Computed values

When cubic perovskite CsF₃Hg is calculated with DFT (PBE), the volume per atom is 20.3 Å³ per atom. In the lab, it shows a volume of 19.09 Å³/atom (diffraction). When O₃PbSe (P2₁/m, No. 11) is calculated with DFT (PBE), the volume per atom is 16.8 Å³ per atom. Experiment gives it a volume of 15.93 Å³/atom (diffraction). When Gd₂HfO₅ (Cmcm, No. 63) is calculated with PBE+U, the volume per atom is 16.3 Å³ per atom. We ran PET-OMat-S (machine-learned potential) on Co₂IrRh (Cm, No. 8) (+2% uniaxial strain along [010]) and found that its volume per atom is 12.7 Å³ per atom.